First-principles data

Within PBEsol, RuRhNiAl₃ [P4mm, tetragonal] is found to have a mean atomic volume of 12.7 Å³/atom.

Within PET-MAD-S 1.6 (machine-learned potential), MgNi₂P [Pnma, orthorhombic] (under uniaxial strain of -1% in the [001] direction) is found to have a mean atomic volume of 12.5 Å³/atom.

Within PBE+D3(BJ), ordered WSe₁.₅Te₀.₅ [P6̄m2, hexagonal] (ordered, space group P3m1, 15% unlike pairs) is found to have a mean atomic volume of 20.9 Å³/atom.

Ruddlesden-Popper Sr₂ZrO₄ was studied in PBEsol, where its mean atomic volume equals 15.2 Å³/atom.

Within PBEsol, HfZr2TiN4 [Cccm] is found to have a mean atomic volume of 11.1 Å³/atom.

ordered CdSe₀.₅Te₀.₅ [R3m, rhombohedral] was studied in BLYP, where its mean atomic volume equals 35.1 Å³/atom.

MoCrO₅S [Pm, monoclinic] ((001) in-plane biaxial strain of -1%) was studied in LDA (remark: doubtful: it relaxed to a cell whose proportions differ from the given one's by over 8%), where its mean atomic volume equals 15.2 Å³/atom.

ordered Sn₀.₅Si₀.₅O₂ [P6̄m2, hexagonal] was studied in PET-OMat-S (machine-learned potential), where its mean atomic volume equals 22.8 Å³/atom.

In₄AlGa₃N₇P [Pm, monoclinic] ((001) in-plane biaxial strain of +3%) was studied in GFN1-xTB (tight binding), where its mean atomic volume equals 16.4 Å³/atom.

Within PBE+D3(BJ), TaWS₂Te₂ [P6̄m2, hexagonal] is found to have a mean atomic volume of 21.2 Å³/atom.

Ni₆MoSi₆ [P6/mmm, hexagonal] ((0001) in-plane biaxial strain of +2.4%) was studied in optB86b-vdW, where its mean atomic volume equals 12.2 Å³/atom.

Zr2CSi [R-3m] was studied in PET-OMAD-S (machine-learned potential), where its mean atomic volume equals 15.8 Å³/atom.

Within MACE-MPA-0 (machine-learned potential), Ga₅AlN₂P₄ [Cm, monoclinic] (under uniaxial strain of -2% in the [010] direction) is found to have a mean atomic volume of 17.3 Å³/atom.

Within PBEsol, LuScO₃ [R3m, rhombohedral] is found to have a mean atomic volume of 12.8 Å³/atom.

ordered Ta₀.₅Nb₀.₅W₂ [F4̄3m, cubic] was studied in SevenNet-0 (machine-learned potential), where its mean atomic volume equals 17.5 Å³/atom.

Ge2SeTe [P4/mmm] (at 1 GPa) was studied in LAK, where its mean atomic volume equals 25.7 Å³/atom.

CoNiSi₄ [P4/mmm, tetragonal] was studied in LDA, where its mean atomic volume equals 12.4 Å³/atom.

Within LDA, pilsenite (Bi₄Te₃) ((0001) in-plane biaxial strain of -1.5%) is found to have a mean atomic volume of 32.7 Å³/atom. Experimentally, unstrained Bi4Te3 (R-3m) has a volume of 34.22 Å³/atom (diffraction).

Within PBEsol, InAl₃P₂As₂ [P3m1, trigonal] is found to have a mean atomic volume of 22.8 Å³/atom.

PtSn₂ [P3̄m1, trigonal] was studied in PBE+D3(BJ), where its mean atomic volume equals 22.6 Å³/atom. In experiments on PtSn2 (Fm-3m), the volume is 22.25 Å³/atom (diffraction).

Within SevenNet-l3i5+D3(BJ) (machine-learned potential), GaAl₅N₆ [R3, rhombohedral] is found to have a mean atomic volume of 10.6 Å³/atom.

Within LDA, Ni₃Cu₃Si₂ [Pmm2, orthorhombic] is found to have a mean atomic volume of 10.6 Å³/atom.

Zn4S3O [Cm] (-1.2% biaxial strain in the (010) plane) was studied in PBE+D3(BJ), where its mean atomic volume equals 17.2 Å³/atom.

Within PBEsol, CdMn₂SnO₆ [P3̄m1, trigonal] is found to have a mean atomic volume of 11.8 Å³/atom.

Within PBE, NbVN₂ [P3m1, trigonal] is found to have a mean atomic volume of 12.1 Å³/atom.

Within LAK, hexagonal diamond Si [P6₃/mmc, hexagonal] ((101̄0) in-plane biaxial strain of +0.5%) is found to have a mean atomic volume of 20.5 Å³/atom. As measured, unstrained Si (Fd-3m) has a volume of 20.02 Å³/atom (298 K, diffraction).

NaCrSe₂ [C2/m, monoclinic] (under an applied pressure of 1 GPa) was studied in PBE (remark: not the ground state), where its mean atomic volume equals 20.6 Å³/atom. Experiment gives NaCrSe2 (R-3m) at ambient pressure a volume of 20.50 Å³/atom (300 K, diffraction).

Within PET-OMat-S (machine-learned potential), CaF2 [Fm-3m] is found to have a mean atomic volume of 14.0 Å³/atom. As measured, it has a volume of 13.59 Å³/atom (diffraction).

Within PBE, MgPdTe₄ [P2₁/c, monoclinic] is found to have a mean atomic volume of 28.5 Å³/atom.

HfTiVN₃ [P3m1, trigonal] (under an applied pressure of 4 GPa) was studied in PBEsol, where its mean atomic volume equals 9.6 Å³/atom.

SnO2 [R32] was studied in PBEsol+D3(BJ), where its mean atomic volume equals 25.4 Å³/atom. In the lab, SnO2 (P42/mnm) shows a volume of 11.92 Å³/atom (diffraction).

2H-InAs was studied in PBE+D3(BJ), where its mean atomic volume equals 28.6 Å³/atom. In experiments on InAs (F-43m), the volume is 27.79 Å³/atom (diffraction).